Computed values

## Zn6SeTe5 (P-4m2)
HSE06 hybrid DFT results
calculated lowest direct band-gap energy E$_{dir}$: 2.203 eV
harmonic mean of the directional hole effective masses: 0.246 m₀

## Ag$_2$MgSe$_4$Sn (P$\bar{4}$2m), lattice fixed to that of MgAg$_2$SnS$_4$
HSE06 hybrid DFT results
calculated lowest direct band-gap energy E$_{dir}$: 1.116 eV

## NiAs-type MgSe (P6$_3$/mmc), (0001) biaxial strain, ε = -1.5%
GGA-PBEsol results
calculated lowest direct band-gap energy E$_{dir}$: 2.441 eV
measured: unstrained MgSe (zinc blende, F-43m): band gap = 4.05 eV (300 K)

## BiGaS$_3$ (P2$_1$/m)
r2SCAN0 results
calculated lowest direct band-gap energy E$_{dir}$: 3.362 eV

## BaSe (R3m)
SCAN+rVV10 results
calculated lowest direct band-gap energy E$_{dir}$: 2.675 eV
measured: BaSe (NaCl type, Fm-3m): smallest direct gap = 3.66 eV (single crystal, 2 K, direct gap at X point)

## GaN$_4$ScY$_2$ (Pmmm), lattice fixed to that of Y$_2$ScInN$_4$
HSE06 hybrid DFT results
calculated lowest direct band-gap energy E$_{dir}$: 1.400 eV

## rhombohedral InSe, (0001) biaxial strain, ε = -1%
BEEF-vdW results
calculated lowest direct band-gap energy E$_{dir}$: 0.641 eV
measured: unstrained InSe (rhombohedral, R3m): smallest direct gap = 1.35 eV

## BaLiSScSe$_2$ (Cmcm), (100) biaxial strain, ε = -1%
GW (G0W0 from r2SCAN) results
calculated lowest direct band-gap energy E$_{dir}$: 2.828 eV

## As$_4$B$_4$GaSb (Imm2), lattice fixed to that of GaB$_4$P$_4$Sb
HSE06 hybrid DFT results
calculated lowest direct band-gap energy E$_{dir}$: 0.439 eV

## ZnCdSn2Sb4 (I-4)
HSE06 hybrid DFT results
calculated lowest direct band-gap energy E$_{dir}$: 0.281 eV

## Cd3Mg2S5 (I-4m2)
mBJ results
calculated lowest direct band-gap energy E$_{dir}$: 3.273 eV

## NaLaTe2 (P-3m1)
r2SCAN meta-GGA results
calculated lowest direct band-gap energy E$_{dir}$: 2.258 eV

## C$_2$InKO$_6$ (R$\bar{3}$)
HISS results
calculated lowest direct band-gap energy E$_{dir}$: 7.269 eV

## BaO$_6$Sr$_2$Zn$_3$ (C2), 1.5 GPa
HSE06 hybrid DFT results
calculated lowest direct band-gap energy E$_{dir}$: 3.908 eV

## As$_2$Ga$_4$NSb (I$\bar{4}$2m), 0.5 GPa
rSCAN results
calculated lowest direct band-gap energy E$_{dir}$: 0.609 eV

## ordered Mg$_{0.25}$Zn$_{0.75}$O (P$\bar{4}$3m)
MN15 results
calculated lowest direct band-gap energy E$_{dir}$: 4.779 eV
measured: Mg0.25Zn0.75O (alloy, wurtzite, P63mc): band gap = 3.8 eV (film, 300 K, optical absorption)